crystal; space group; system; functional; remark; result; experimental value
InGaS3; Cmc21; (010) surface; r2SCAN+rVV10; -; "semilocal ionization energy 6.96 eV; semilocal electron affinity χ = E_vac − E_C 4.71 eV"; -
Ba1 Ge2 Ru2; No. 70; -; PBE; -; volume 21.9 Å3/atom; -
In3 La1; No. 221; ion: H, by: interstitial, directions: 3; r2SCAN (on a learned potential's structures, which DFT didn't relax again where its forces were small, with any size correction from that potential's own relaxations); -; activation barrier for interstitial hydrogen migration in three dimensions 0.27 eV; -
In1 Na1 O4 Sn1; No. 62; -; r2SCAN+rVV10; or more; largest principal effective mass of holes 50 m0; -
Ba1 Lu2 O4; No. 62; -; r2SCAN; -; computed min. direct gap 3.54 eV; -
Cs1 Cu1 Te3 Th1; No. 63; -; r2SCAN+rVV10; -; total magnetic moment per atom 0.00 μB/atom; -
CAN-type AlPO4 at 293 K and 1.8 bar; -; -; PBE-D3(BJ); -; framework energy relative to the quartz phase 10.4 kJ/mol per T; -
Li1 Ru4 Sb2 Sc1; No. 123; -; r2SCAN; -; total magnetic moment per atom 0.00 μB/atom; -
Ba2Ni2Ga3Ge; Cm; -; r2SCAN; -; volume 21.8 Å3/atom; -
K2PdH6; Fm-3m; interstitial H; the study of a defect (r2SCAN+rVV10, against HSE06's band edges); -; defect formation enthalpy at mid-gap E_F under the growth conditions most favourable to the defect 0.71 eV; -
Cs2 I6 Li1 Sc1; No. 164; -; r2SCAN+rVV10; -; formation energy from the elements -1.61 eV per atom; -
CaPd6Sn; P63/mmc; interstitial C; r2SCAN; -; "interstitial carbon binding energy -0.90 eV; ΔV_rel(C_i) 8.4 Å3; difference in total cell magnetic moment (with minus without one interstitial C atom) 0.00 μB"; -
Lu1 Ni1 Y1; No. 62; H interstitial (H_i); r2SCAN; -; "interstitial hydrogen binding energy 0.87 eV; ΔV_rel(H_i) 1.7 Å3; difference in total cell magnetic moment (with minus without one interstitial H atom) 0.00 μB"; -
(10-10)-oriented B2 Lu1 Ru3 surface; No. 191; -; PET-MAD (on structures that it relaxed, not DFT); -; "MLIP activation barrier E_a for N2 dissociation from the gas phase at MLIP-optimized geometries 0.00 eV; activation energy for N2* dissociation (ML potential energies and geometries) 1.49 eV"; -
Ba1 O5 Pd1 Y2; No. 127; -; TASK; -; computed TASK lowest direct band gap minus fundamental band gap 0.08 eV; -
Mn1 P1 Zr1; No. 62; -; r2SCAN; the magnetic order is undecided; total magnetic moment per atom 0.70 μB/atom; saturation moment per atom 0.6333 μB (orthorhombic TiNiSi-type, single crystal, 50 K, magnetometry)
GaInSb2 at −1.1% strain; -; -; PBEsol; -; ΔE vs. binaries 15.6 meV per atom; -
CsPd3Bi2; P6/mmm; -; r2SCAN+rVV10; -; total magnetic moment per atom 0.00 μB/atom; -
PbYCuS3; Pnma; -; r2SCAN+rVV10, averaged at 300 K; -; ⟨m_h*⟩ 1.84 m0; -
AlN: AlN with 1 C and 3 O added, and 1 Al and 2 N removed, in charge state −1, structure 9ed55f; -; -; PBEsol; -; net change in energy since the start -7.34 eV; -
Cr1 Fe1 K4 O8; No. 11; -; r2SCAN; -; total magnetic moment per atom 0.00 μB/atom; -
Al3 Ba1; No. 47; -; r2SCAN; -; "volumetric mass density 3.46 g cm⁻³; energy relative to the most stable decomposition products 36 meV per atom; atomization energy per atom 3.46 eV per atom; density of states at the Fermi level 0.40 per eV per atom"; -
LiPdZn; Cmmm; -; r2SCAN; -; formation energy from the elements -0.46 eV per atom; -
Ba3 O4 Ra1; No. 217; -; r2SCAN; -; formation energy from the elements -2.70 eV per atom; -